| crystal | symmetry | system | method | remark | V/N [Å³/atom] | experiment |
|---|---|---|---|---|---|---|
| Pt₂Pd₅ | C2/m | +2% isotropic strain within the (001) plane | DFT-PBEsol | - | 14.8 | - |
| Rb₂LiGaF₆ | Fm-3m | - | DFT-PBEsol | - | 13.5 | Rb2LiGaF6 (R-3m): volume = 14.17 Å³/atom (diffraction) |
| Sc8Ru2ZnCd | I4/mmm | - | DFT-PBEsol | - | 20.1 | - |
| Si | C2/m | - | DFT-PBEsol | - | 20.8 | Si (Fd-3m): volume = 20.02 Å³/atom (diffraction) |
| Co₁₃Ir₃ | P4/mmm | - | DFT (r2SCAN) | - | 11.9 | - |
| Sr₂CdZnO₂Se₂ | P3m1 | - | LAK | - | 22.8 | - |
| YSc4GaN6 | P2/m | +3% uniaxial strain along [100] | DFT (r2SCAN) | - | 12.0 | - |
| Sc4Te3Se | Cmmm | - | DFT (r2SCAN) | - | 24.3 | - |
| NbSn₃SSe₇ | P3m1 | - | SCAN+rVV10 | - | 24.9 | - |
| Ag₃Au₅Al₆ | Amm2 | pressurized to 2.5 GPa | SevenNet-l3i5 (machine-learned potential) | - | 16.7 | - |
| C6H8N2O3 | C2/c | at 3 GPa | rVV10 | - | 7.8 | C6H8N2O3 (C2/c) at ambient pressure: volume = 9.15 Å³/atom (120 K, diffraction) |
| YAgCuPb | F-43m | - | PET-OMat-S (machine-learned potential) | - | 21.3 | - |
| GdCu₂ | Imma | +1.5% isotropic strain within the (001) plane | DFT-PBEsol | - | 17.6 | - |
| In2Al4P3Sb3 | P3m1 | -2% biaxial strain in the (0001) plane | PET-MAD-S 1.6 (machine-learned potential) | - | 25.7 | - |
| Ba7As3N2 | I4/mmm | - | DFT-PBEsol | - | 31.3 | - |
| VSn3S2Se6 | P2/m | - | rev-vdW-DF2 | - | 23.9 | - |
| CsRbNa₂SeS | Amm2 | - | PET-MAD-S 1.6 (machine-learned potential) | - | 30.5 | - |
| Ni₇Mg | Fm-3m | +0.5% isotropic strain within the (001) plane | DFT-PBEsol | - | 10.9 | - |
| PdTe₂ | Pa-3 | pressurized to 4 GPa | PET-OMAD-S (machine-learned potential) | - | 22.8 | PdTe2 (P-3m1) at ambient pressure: volume = 23.90 Å³/atom (113 K, diffraction) |
| HfTiAg | P4/mmm | - | MACE-MPA-0 (machine-learned potential) | - | 19.0 | - |
| SiSe₂ | Ibam | uniaxial [100] strain of -1.5% | r²SCAN+D3(BJ) | doubtful: it relaxed to a cell whose proportions differ from the given one's by over 8% | 27.9 | unstrained SiSe2 (Ibam): volume = 28.28 Å³/atom (diffraction) |
| Ta₃B₄ | Immm | -1.2% isotropic strain within the (001) plane | SCAN+rVV10 | - | 10.0 | unstrained Ta3B4 (Immm): volume = 10.30 Å³/atom (diffraction) |
| CoPtNi3Al3 | P4mm | - | DFT (LDA) | - | 11.5 | - |
| Sc2PdGa2 | P4/mbm | - | SevenNet-l3i5 (machine-learned potential) | - | 18.4 | - |
| CoLi₇ | Fm-3m | - | DFT-PBEsol | not the ground state | 15.9 | - |
| LaCoPb₂ | Cmcm | - | DFT (r2SCAN) | - | 25.3 | - |
| AuGa | Pnma | - | DFT (r2SCAN) | - | 17.7 | volume = 17.14 Å³/atom (diffraction) |
| Cs4Mg2SnSi | Amm2 | - | PBE0-1/3 | - | 45.1 | - |
| WAg₂Ni₂ | C2/m | - | DFT (r2SCAN) | - | 14.2 | - |
| IrAl₈ | I4/mmm | pressurized to 20 GPa | hybrid DFT (HSE06) | - | 13.5 | - |
| Ca₄Ni₄Ga | C2/m | - | hybrid DFT (HSE06) | - | 20.5 | - |
| Hf₃S₅Te | P3m1 | +1.2% isotropic strain within the (0001) plane | r²SCAN+D3(BJ) | - | 23.9 | - |